Computed values

Calculations on rock-salt PbTe (Fm-3m, no. 225) with r²SCAN yield a shear modulus (Hill average) of 26.57 GPa, a Young's modulus (Hill average) of 65.94 GPa, an elastic constant C11 of 115.6 GPa, an elastic constant C12 of 5.84 GPa, an elastic constant C44 of 15.58 GPa and a Poisson's ratio (Hill average) of 0.241. In the lab, PbTe (Fm-3m) shows a shear modulus of 21.1 GPa (300 K, ultrasonic pulse-echo), a Young's modulus of 58 GPa, a C11 of 107.2 GPa (altaite, 298 K), a C12 of 7.7 GPa (altaite, 298 K), a C44 of 13.2 GPa (300 K) and a Poisson's ratio of 0.28 (300 K, ultrasonic pulse-echo).
With PBE+U, we obtain for Gd5Ge2Sb2 (Cmce, no. 64) a largest spin moment on one atom of 7.160 μB.
Calculations on defect chalcopyrite Ga2CdSe4 (I-4, no. 82) (+3% (001) biaxial strain) with r²SCAN yield a hole mass (harmonic mean over directions) of 0.657 m_e, an energy relative to the unstrained cell of 5.743 meV/atom and a mean in-plane stress, positive in tension of 1.144 GPa.
Calculations on tausonite (TiSrO3) with r²SCAN yield a volume of 12 Å³ per atom. In the lab, it shows a volume of 11.85 Å³/atom (diffraction).
Calculations on a freestanding sheet of PtZrS4 with GGA-PBEsol yield an electron affinity of 5.2 eV.
Calculations on a freestanding sheet of MoSSe with GGA-PBEsol (remark: doubtful) yield an electron affinity of 3.6 eV.
With GGA-PBE, we obtain for ordered Pb2ZnSe0.5Te2.5 (Pm, no. 6) ((010)-plane biaxial strain: -2.4%, cell clamped out of plane) an energy relative to the unstrained cell of 6.589 meV/atom and a mean in-plane stress, positive in tension of -1.295 GPa.
Calculations on TaSc (P4/mmm, no. 123) with MACE-MPA-0 (machine-learned potential) yield a volume of 20 Å³ per atom.
Calculations on bromargyrite (AgBr) (+0.5% (111) biaxial strain) with GFN1-xTB (tight binding) yield a volume of 25 Å³ per atom. In the lab, unstrained AgBr (Fm-3m) shows a volume of 24.07 Å³/atom (diffraction).
Calculations on IrNiSi4 (C2/m) with GGA-PBE yield a calculated band gap of 0.0 eV.
Calculations on ordered Cd0.5Zn0.5Br2 (P2/m, no. 10) (at the lattice parameters of MgZnBr4) with rev-vdW-DF2 yield a calculated band gap of 2.8 eV.
Calculations on WC-type CrC with MACE-MPA-0 (machine-learned potential) yield a shear modulus (Hill average) of 125.5 GPa, a Young's modulus (Hill average) of 329.2 GPa, an elastic constant C11 of 465.1 GPa, an elastic constant C12 of 223.2 GPa, an elastic constant C13 of 164.1 GPa and an elastic constant C33 of 588.6 GPa.
With DFT-LDA, we obtain for GeS2 (P4_2/mnm, no. 136) a volume of 20 Å³ per atom. Experiment gives GeS2 (I-42d) a volume of 22.88 Å³/atom (diffraction).
Calculations on NbTi2YO8 (I-4, no. 82) with DFT-LDA yield a volume of 11 Å³ per atom.
With WC, we obtain for ZnSiO3 (C2/m, no. 12) a volume of 10 Å³ per atom. Experiment gives ZnSiO3 (C2/c) a volume of 11.05 Å³/atom (diffraction).
With GGA-PBE, we obtain for Bi2PtSnO6 (R-3) (remark: doubtful: it relaxed to a cell whose proportions differ from the given one's by over 8%; without LO-TO splitting) a highest zone-center phonon frequency of 510 cm⁻¹.